Co3Gd2Ge5 [Ibam] was studied in PBE+U, where its net moment equals 1.36 μB/atom.

Within SevenNet-l3i5 (machine-learned potential), PbSi4C5 [R3m] (remark: without LO-TO splitting) is found to have a top optical phonon of 871 cm-1.

When unstrained C (Fd-3m) is measured, the volume is 5.67 Å³/atom (323 K, diffraction). diamond (carbon) (+3% (110) biaxial strain) was studied in r2SCAN meta-GGA, where its volume equals 6.0 Å³/atom.

Within DFT (PBEsol), ordered Hf0.25Ti0.75O2 [C222] (remark: doubtful) is found to have a lowest optical phonon at the zone centre (negative if imaginary) of 93.15 cm⁻¹.

Within PET-OMat-S (machine-learned potential), VCr3N4 [Pmmm] (remark: not the ground state) is found to have a volume of 8.8 Å³/atom.

When unstrained BaZrO3 (Pm-3m) is measured, the electronic permittivity is 4. cubic perovskite barium zirconium oxide (uniaxially strained by -1% along [111]) was studied in DFT (PBE), where its mean electronic relative permittivity equals 4.877.

Experimentally, Ag3BO3 (R-3c) has a = 9.878, c = 13.512 Å (diffraction). Within DFT (PBE), silver(I) orthoborate [R-3c] is found to have a lattice constant a of 9.799 Å, a density of 6.290 g/cm³ and a mean distance to the nearest neighbour of 1.712 Å.

calcium hafnium oxide [Pm-3m] (cell parameters taken from SrHfO3) was studied in r2SCAN meta-GGA, where its computed band gap equals 4.23 eV.

SnVS4 [P-3m1] was studied in PBE+D3(BJ), where its energy of formation equals -0.65 eV/atom.

Within DFT (PBE), ZnCs3Cl5 [I4/mcm] (uniaxially strained by -3% along [110]) (remark: doubtful) is found to have a hole mass (harmonic mean over directions) of 2.009 m_e.

ordered InP0.4As0.6 [Imm2] was studied in r2SCAN meta-GGA, where its volume equals 27.4 Å³/atom.

arsenic(V) fluoride [I4/m] (+0.8% (001) biaxial strain) was studied in DFT-LDA, where its energy relative to the unstrained cell equals 0.140 meV/atom and its mean in-plane stress, positive in tension equals 0.230 GPa.

Within DFT (PBE), RuNiGaAl [P4mm] (-3% biaxial strain in the (001) plane) is found to have a density of states within about 0.2 eV of the Fermi level of 0.366 states/eV per atom and a mean Fermi velocity of 5.231 10⁵ m/s.

As measured, Si (Fd-3m) has a volume of 20.02 Å³/atom (diffraction). diamond cubic elemental silicon [Fd-3m] was studied in DFT (PBE), where its volume equals 20.4 Å³/atom.

VHfCa2O6 [P4/mmm] (cell parameters taken from Ca2TiVO6) was studied in HSE06 hybrid DFT (remark: doubtful), where its largest spin moment on one atom equals 0.747 μB.

Experimentally, PdCs2C2 (P-3m1) at ambient pressure has a = 5.624 Å (X-ray powder diffraction). Within DFT (PBE), PdCs2C2 [P-3m1] (P = 1 GPa) is found to have a lattice constant a of 5.627 Å, a lattice constant c of 5.291 Å, a density of 4.535 g/cm³, a mean distance to the nearest neighbour of 2.229 Å, a shortest distance from Pd to its first shell of neighbours of 2.011 Å and a longest distance from Pd to its first shell of neighbours of 2.011 Å.

Within DFT-LDA, AlAgCoTi [P4mm] (remark: doubtful: it includes the strain energy of another functional's geometry) is found to have an energy of formation of -0.32 eV/atom.

Within DFT (PBEsol), TiMnPr2O6 [Fm-3m] (remark: not the ground state) is found to have a density of 7.206 g/cm³, a mean distance to the nearest neighbour of 2.048 Å, a lattice constant a of 7.623 Å and a mean distance from the Mn site to its 6 nearest neighbours of 1.879 Å.

Al2YLaO6 [P4/mmm] was studied in optB88-vdW (remark: doubtful), where its hole mass (harmonic mean over directions) equals 0.881 m_e.

Within DFT-LDA, InGaP2 [P3m1] is found to have an energy of formation of -0.28 eV/atom.

A 2D form of ordered In0.5Ga0.5S (uniaxial Δa/a0 = +0.5%, with a the shortest lattice vector) was studied in DFT (PBEsol) (remark: doubtful), where its hole mass (harmonic mean over directions) equals 3.483 m_e.

TaNbCN [P3m1] was studied in DFT (PBEsol), where its volume equals 13.3 Å³/atom.

Within DFT (PBEsol), CrMnB7C [Pm] is found to have a density of 4.575 g/cm³, a mean distance to the nearest neighbour of 1.761 Å, a lattice constant a of 4.638 Å, a lattice constant b of 2.859 Å, a lattice constant c of 5.328 Å and a β of the conventional cell of 90.22 °.

Within optB88-vdW, a 2D form of ordered W0.5Mo0.5S2 is found to have a computed band gap of 1.71 eV.